First-principles data

With GW (G0W0@PBEsol), we obtain for AlTe (R-3m) (+0.75% biaxial strain in the (0001) plane) a calculated band gap of 1.65 eV.
In the lab, HgBi2S4 (C2/m) shows a band gap of 1.41 eV (powder, diffuse reflectance). With PBEsol, we obtain for grumiplucite (HgBi2S4) (C2/m) a calculated band gap of 0.91 eV.
Calculations on MgZr6Al (P4/mmm, tetragonal) with HSE06 yield a calculated band gap of 0.00 eV.
With r2SCAN, we obtain for SnPtTe4 (P2/m) a calculated band gap of 0.00 eV.